First-principles data

Within HSE06+D3(BJ), a nanosheet of beta-PbO (2-layer stack) is found to have a theoretical minimum direct band gap of 3.597 eV. As measured, bulk PbO (P4/nmm) has a smallest direct gap of 2.84 eV (300 K, optical absorption).
The (11-20) surface of ordered InP₀.₂As₀.₈ [No. 160] (6.4 Å slab) was studied in r²SCAN, where its theoretical minimum direct band gap equals 1.071 eV.
The (010) surface of Ga₃PAs₂ [No. 44] (11.8 Å slab) was studied in GGA-PBE, where its theoretical minimum direct band gap equals 1.127 eV.
Within RPBE, the (11-20) surface of Ga2NAs [P3m1] (3.6 Å film) is found to have a theoretical minimum direct band gap of 2.078 eV.
Within HSEsol, K₄PtNiH₄ [No. 123] is found to have a theoretical minimum direct band gap of 0.939 eV.
layered perovskite KLaTiO₄ was studied in HSE, where its theoretical minimum direct band gap equals 4.248 eV. When KLaTiO4 (P4/nmm) is measured, the band gap is 4.09 eV (powder).
The (100) surface of NbP [No. 109] (10.0 Å slab) was studied in HSE (remark: doubtful: the step to a band edge, which was taken from another method's bands, may not hold here), where its theoretical minimum direct band gap equals 0.275 eV.
The (11-20) surface of Cs4CdAsP [R3m] (6.2 Å film) was studied in GGA-PBEsol, where its theoretical minimum direct band gap equals 0.534 eV.
The (11-20) surface of Cd₂ZnS₂Se [No. 156] (8.3 Å slab) was studied in AM05, where its theoretical minimum direct band gap equals 1.976 eV.
The (110) surface of KF [No. 225] (9.4 Å slab) was studied in HSE06@PBE, where its theoretical minimum direct band gap equals 6.640 eV. Experiment gives bulk KF (rocksalt, Fm-3m) a band gap of 10.7 eV.
The (100) surface of Si3GeSn2 [Imm2] (4.2 Å film, hydrogen-capped) was studied in HSE, where its theoretical minimum direct band gap equals 2.059 eV.
Within HSE06@PBE, the (11-20) surface of ordered AlP₀.₅As₀.₅ [No. 160] (17.7 Å slab) is found to have a theoretical minimum direct band gap of 2.143 eV.
Within HSE06@PBE, the (010) surface of ordered Ge₀.₅Si₀.₅O₂ [No. 65] (15.3 Å slab) is found to have a theoretical minimum direct band gap of 4.208 eV.
The (10-11) surface of corundum-type In₂O₃ (4.6 Å slab) was studied in HSE06@PBE, where its theoretical minimum direct band gap equals 2.373 eV. Experiment gives bulk In2O3 (Ia-3) a band gap of 2.89 eV.
Within r²SCAN, the (11-20) surface of AlBNP [P3m1] (11.1 Å film) is found to have a theoretical minimum direct band gap of 1.862 eV.
Within vdW-DF-cx, ordered W₀.₅Mo₀.₅S₂ [No. 8] is found to have a theoretical minimum direct band gap of 1.393 eV. As measured, W0.5Mo0.5S2 (alloy, P63/mmc) has a smallest direct gap of 1.86 eV (300 K, A exciton transition energy, exciton binding not added).
Within HSE06@PBE, the (001) surface of MgC₂ [No. 139] (11.3 Å slab) is found to have a theoretical minimum direct band gap of 3.921 eV.
Within PBE+D3(BJ), MoSeTe [No. 164] is found to have a theoretical minimum direct band gap of 1.279 eV.
Within HSEsol, the (11-20) surface of Ga₃SbAs₂ [No. 156] (4.2 Å slab) is found to have a theoretical minimum direct band gap of 2.129 eV.
Within GGA-PBEsol, the (100) surface of GeSiN2O [P21] (14.4 Å film) is found to have a theoretical minimum direct band gap of 3.132 eV.
The (100) surface of CsCNO [Pnma] (11.7 Å film) was studied in HSE06@PBE, where its theoretical minimum direct band gap equals 5.665 eV.
A nanosheet of HfPt₂S₆ [No. 162] (2-layer stack) was studied in HSE06@PBE, where its theoretical minimum direct band gap equals 2.306 eV.
Within GGA-PBEsol, the (010) surface of AlBN₂ [No. 8] (4.1 Å slab) is found to have a theoretical minimum direct band gap of 1.472 eV.
The (10-10) surface of wurtzite SiC (H-passivated thin film, t = 5.3 Å) was studied in LDA, where its theoretical minimum direct band gap equals 3.415 eV. In the lab, bulk SiC (3C, F-43m) shows a smallest direct gap of 6.0 eV (298 K).